{"formula": "MgCdSeS", "sg": "Pc", "case": "2 + 2 superlattice", "xc": "PET-OMAD-S (machine-learned potential)", "volume [Å³ per atom]": 25.3}
{"formula": "rutile HfO₂", "xc": "PET-OMat-S (machine-learned potential)", "volume [Å³ per atom]": 12.7, "lab value": "HfO2 (P21/c): volume = 11.53 Å³/atom (diffraction)"}
{"formula": "AlAs", "xc": "DFT-PBE", "volume [Å³ per atom]": 23.5, "lab value": "volume = 22.67 Å³/atom (diffraction)"}
{"formula": "TaNbW₂S₄Se₄", "sg": "#6", "case": "m/n superlattice, m = 2, n = 2", "xc": "r²SCAN+D3(BJ)", "volume [Å³ per atom]": 20.1}
{"formula": "FeCoPtNi", "sg": "#47", "xc": "EAM (force field)", "volume [Å³ per atom]": 11.7}
{"formula": "PdRh", "sg": "#123", "case": "m/n superlattice, m = 1, n = 1", "xc": "r²SCAN+rVV10", "volume [Å³ per atom]": 14.2}
{"formula": "InGaAsP", "sg": "#25", "case": "m/n superlattice, m = 3, n = 3", "xc": "PET-OMAD-S (machine-learned potential)", "volume [Å³ per atom]": 24.0}
{"formula": "CoNiAsP", "sg": "#164", "case": "m/n superlattice, m = 4, n = 4", "xc": "SevenNet-0 (machine-learned potential)", "volume [Å³ per atom]": 13.0}
{"formula": "cubic perovskite CsCdCl₃", "xc": "DFT-PBEsol", "volume [Å³ per atom]": 28.3, "lab value": "volume = 28.12 Å³/atom (diffraction)"}
{"formula": "Ti2Ni2SiGe", "sg": "R3m", "case": "1 + 1 superlattice", "xc": "PET-OMat-S (machine-learned potential)", "volume [Å³ per atom]": 14.8}
{"formula": "Ge₄S₂TeSe", "sg": "#6", "case": "m/n superlattice, m = 2, n = 2", "xc": "rVV10", "volume [Å³ per atom]": 25.1}
{"formula": "TaNbN₂", "sg": "#44", "case": "m/n superlattice, m = 1, n = 1", "xc": "DFT-PBE", "volume [Å³ per atom]": 10.9}